Compound; Space group; System; Theory; Remark; Result; lab value
InAl₆N₇; R3m; uniaxially strained by -0.5% along [0001]; HSE12s; -; computed lowest direct band-gap energy E_dir 2.701 eV; -
Cs₂Na₂ZrS₃Se; P1; -; r²SCAN; -; static k value 6.2; -
InAl₅N₆; R3; -; LDA; -; atomic volume 10.9 A^3/atom; -
InGa₂Se₂; R3m; -; HSE06; -; heat of formation -0.35 eV per atom; -
Sr4As2HBr; R-3m; -; r²SCAN; -; "ρ 3.977 g/cm3; mean nearest-neighbor separation 3.087 Å; a-axis length 4.530 Å; lattice parameter c 40.97 Å; mean bond length between the As site and its 6 nearest neighbours 3.053 Å"; -
B6PAs3Sb2; P3m1; -; PET-OMat-S (machine-learned potential); -; "c44 87.02 GPa; Poisson's ratio (Hill) 0.168; theoretical Vickers hardness (Hv, empirical model) 15.15 GPa; longitudinal acoustic velocity (polycrystalline average) 6.973 km s⁻¹; speed of sound (shear waves, polycrystal) 4.403 km s⁻¹; ΘD (elastic) 583.9 K"; -
InSnIBr₂; C2/m; -; PBEsol; -; conduction-band effective mass 0.36 mₑ; -
Ca₂AuP; Fm-3m; -; PBEsol; doubtful: the gap is so narrow that the bands may be inverted; conduction-band effective mass 0.13 mₑ; -
L12 Ag₃In; -; applied [110]–[001] shear of +3.6%; r²SCAN; -; "DOS within ~0.2 eV of EF 0.289 states/eV per atom; average band velocity magnitude at EF 12.62 10⁵ m/s; shear stress component 0.873 GPa"; -
Y₅SbP₄; Immm; applied [010]–[001] shear of +2.25%; r²SCAN; -; "mean nearest-neighbor separation 2.843 Å; distance from phosphorus to the closest atom in its first coordination shell 2.803 Å; maximum distance from P to its first-shell neighbors 2.925 Å"; -
hexagonal diplatinum silicide; -; -; HISS; -; atomic volume 14.2 A^3/atom; Pt2Si (I4/mmm): volume = 15.49 Å³/atom (diffraction)
LiIn₃Sb₂Te₂; P-4m2; -; HLE17; -; hole effective mass (harmonic mean over directions) 0.164 mₑ; -
wurtzite beryllia; P6₃mc; applied [1-100]–[11-20] shear of +2.25%; PET-MAD-S 1.6 (machine-learned potential); -; "E_strain 1.752 meV per atom; shear stress component 3.667 GPa"; -
InAu2AsS4; P1; on the lattice of InAu2AsSe4; r²SCAN; without LO-TO splitting; top zone-centre optical mode 356 cm-1; -
LiYS₂; I-42d; -; PET-OMat-S (machine-learned potential); -; wavenumber of the lowest-lying optical phonon at the Brillouin zone centre (negative if imaginary) 85.51 cm-1; -
Hf₃TaC₂N₂; Cmmm; -; mBEEF; -; computed band gap 0.00 eV; -
La₂O; P4/mmm; -; TM; -; atomic volume 22.7 A^3/atom; -
Ni₃Au₃Ag₂; Fmm2; -; MACE-MPA-0 (machine-learned potential); -; B0 127 GPa; -
Zr₂AgAuZn₂; P-6m2; -; r²SCAN; -; DOS within ~0.2 eV of EF 0.548 states/eV per atom; -
TiNiSi; P-62m; -; PBEsol; -; heat of formation -0.88 eV per atom; -
Zr5C; R-3m; -; r²SCAN; -; atomic volume 20.5 A^3/atom; -
AgAu3Br3I; Cm; -; r²SCAN; -; conduction-band effective mass 0.65 mₑ; -
ferroelectric LN; R3c; +2% (0001) biaxial strain; PBEsol; -; "wavenumber of the lowest-lying optical phonon at the Brillouin zone centre (negative if imaginary) 137.1 cm-1; one-third of the trace of the high-frequency dielectric tensor 5.414; directionally averaged long-wavelength refractive index 2.327; refractive index difference ne − no -0.071"; unstrained LiNbO3 (R3c): electronic permittivity = 4.5 (single crystal, at 1060 nm, square of refractive index at 1.06 um), refractive index = 2.31, size of the birefringence = 0.09 (single crystal, at 589 nm)
Cu₂HgSiSe₄; I-42m; -1.5% (001) biaxial strain; r²SCAN; -; atomic volume 22.3 A^3/atom; -